EuIn4 (C2/m): calculated and measured properties

Volume: calculated: DFT-PBE 28.34 Å³/atom; DFT-PBEsol 26.36 Å³/atom; MACE-MPA-0 (machine-learned potential) 28.04 Å³/atom; DFT-r2SCAN 27.82 Å³/atom | expt.: 27.29 Å³/atom (diffraction)